DFT results

crystal, symmetry, method, remark, net magnetic moment [μB per atom], measured
NaCaP, F-43m, PBE, -, 0.00, -
FeWCl5, "C2/m, monoclinic", r2SCAN+U+rVV10, -, 0.00, -
NaCrSe2, "R-3m, rhombohedral", r2SCAN+rVV10, the magnetic order is undecided, 0.75, "saturation moment per atom 0.75 μB (single crystal, in a saturating field, 2 K, SQUID magnetometry)"
RbAgSe, "P4/nmm, tetragonal", r2SCAN+rVV10, -, 0.00, -
CrVI6, "P-31m, trigonal", r2SCAN+rVV10, the magnetic order is undecided, 0.62, -
Fe2BO4, "Fd-3m, cubic", PBE, -, 0.00, -
Cs2MgCrF6, "P4/mmm, tetragonal", r2SCAN+U, -, 0.00, -
NaMnMoN3, "Cc, monoclinic", r2SCAN, -, 0.00, -